When Ti2VMoSi8 (C222) is calculated with r2SCAN meta-GGA, the volume is 13.4 Å³ per atom. When NbMoReS6 (Cm) is calculated with DFT-LDA, the hole mass (harmonic mean over directions) is 0.863 m_e. We ran optB88-vdW on a 2D sheet of BiSbSe2Te (R3m) (3 ML) and found that its cleavage energy is 0.41 J/m². When the (100) facet of Co3NiSi4 (P21) (thickness t = 8.9 Å) is calculated with MACE-MPA-0 (machine-learned potential), the surface energy is 2.23 J/m². We ran DFT (PBEsol) on ScZnAlO4 (R3m) and found that its lattice constant a is 3.218 Å, its lattice constant c is 25.27 Å, its density is 4.425 g/cm³, its mean distance to the nearest neighbour is 1.926 Å and its shortest distance between two atoms is 1.858 Å. When Sc3Ta3Ga2N2 (Amm2) is calculated with RPBE, the theoretical band gap is 0.00 eV. We ran r2SCAN+D3(BJ)-ATM on an As_Sb× center (site 1 of 2) in ordered GaAs0.5Sb0.5 (R3m) (32 atoms per supercell) and found that its density of states within about 0.4 eV of the Fermi level is 0.023 states/eV per atom. We ran SevenNet-0 (machine-learned potential) on ordered Hg0.4Zn0.6Se0.2Te0.8 (Imm2) and found that its bulk modulus is 40 GPa. When a Sn_Sc center (site 2 of 2) in ordered Sc0.75Al0.25N (I4/mmm) (substituted fraction x = 1/12) is calculated with revTPSS (remark: doubtful: it includes the strain energy of another functional's geometry), the substitution energy is 4.69 eV. We ran DFT (PBEsol) on TiTaNbC3 (Imm2) and found that its lattice constant a is 3.113 Å, its lattice constant b is 4.398 Å, its lattice constant c is 9.332 Å, its density is 9.298 g/cm³, its mean distance to the nearest neighbour is 2.184 Å and its shortest distance between two atoms is 2.177 Å. When the (11-20) facet of ordered Sn1.5Ge0.5C (P3m1) (thickness t = 3.8 Å) is calculated with r2SCAN meta-GGA, the surface energy is 0.73 J/m². When the (110) surface of gamma-TiAl (P4/mmm) (16.0 Å film) is calculated with r2SCAN meta-GGA, the surface energy is 1.79 J/m². When K2SBr3I3 (R3m) is calculated with SevenNet-l3i5+D3(BJ) (machine-learned potential), the formation energy is -0.98 eV per atom. We ran DFT (PBEsol) on a V_Si× center (10-fold site) in ordered Hf0.5Ti0.5Si2 (F222) (36 atoms per supercell) and found that its density of states within about 0.4 eV of the Fermi level is 0.414 states/eV per atom. When ordered Ba0.5Sr0.5Zr0.5Ti0.5O3 (F-43m) is calculated with DFT (PBE), the electron effective mass is 0.61 electron masses. We ran rSCAN on ordered Hf0.5Zr0.5SnO4 (P-1) (remark: doubtful: it includes the strain energy of another functional's geometry) and found that its formation energy is -2.87 eV per atom. We ran MACE-MPA-0+D3(BJ) (machine-learned potential) on a sheet of In2TeSe (Cm) (2 layers) and found that its cleavage energy is 0.29 J/m². When a V_La× center in LaMn2Ge2 (I4/mmm) (relative to the pure elements, supercell of 25 atoms) is calculated with SCAN (remark: doubtful: it includes the strain energy of another functional's geometry), the formation energy is 3.98 eV. Experimentally, FeCoNi (alloy, Fm-3m) has a bulk modulus of 177 GPa (from single-crystal sound velocities). When FeCoNi (I4mm) is calculated with SevenNet-0 (machine-learned potential) (remark: doubtful: it relaxed to a cell whose proportions differ from the given one's by over 8%), the bulk modulus is 57 GPa. We ran r2SCAN meta-GGA on an Au_Pt× center in PtAu (R-3m) (32-atom supercell, Au-rich conditions) and found that its formation energy is 0.07 eV. We ran r2SCAN meta-GGA on a Sn_Sc center in thortveitite (Sc2Si2O7) (C2/m) (substituted fraction x = 1/10) (remark: doubtful: it includes the strain energy of another functional's geometry) and found that its substitution energy is 7.11 eV. We ran DFT (PBEsol) on Co substituting for Ru in ThRu2 (I41/amd) (under +1% of biaxial strain in the (001) plane, 1 in 16) and found that its substitution energy is 0.03 eV. We ran optB86b-vdW on PbCdSSe (R3m) and found that its electron effective mass is 0.21 electron masses. We ran DFT (PBEsol) on the (100) surface of theta-Al2O3 (C2/m) (17.4 Å film) and found that its ionization energy is 6.89 eV.